| Compound | Symmetry | Functional | Cell volume per atom [A^3/atom] | measured |
|---|---|---|---|---|
| Ga1 O3 Y1 | I4/mcm | PBE | 11.3 | - |
| C2 Ta1 Ti1 | P2/m | r2SCAN | 10.7 | - |
| Au1 K2 P1 | Cmcm | PBE+D3(BJ) | 26.7 | volume 27.90 Å³/atom (diffraction) |
| Al1 Ga1 N4 Sc1 Y1 | P2/m | PBE | 11.7 | - |
| AgBiS2 | R-3m | PET-OMAD-S+D3(BJ) (machine-learned potential) | 20.3 | AgBiS2 (P-3m1): volume 22.79 Å³/atom (diffraction) |
| V3Ta2NbC6 | P-6 | PET-OMAD-S (machine-learned potential) | 11.0 | - |
| Hf2Nb4B4C | C2 | PBE | 13.6 | - |
| Br1 In1 O3 Sn1 | Pmmm | SevenNet-0 (machine-learned potential) | 16.6 | - |
| Mo1 N2 Ti1 | P$\bar{3}$m1 | LDA | 9.4 | - |
| ScGaO3 | C2/m | PBE | 12.2 | - |
| N6 Nb1 Ta5 | P$\bar{6}$2m | MACE-MPA-0 (machine-learned potential) | 11.2 | - |
| Cd1 O3 S3 Zn5 | P3m1 | LDA | 15.5 | - |
| Au3 Ge4 Pd1 Sr2 | C222 | r2SCAN | 21.0 | - |
| Hg2SeTe | Pmc21 | PBEsol | 31.8 | - |
| Al2 B4 N1 P5 | C222 | r2SCAN | 13.0 | - |
| Ge1 O4 Sn1 Zn1 | Imma | PBEsol | 12.8 | - |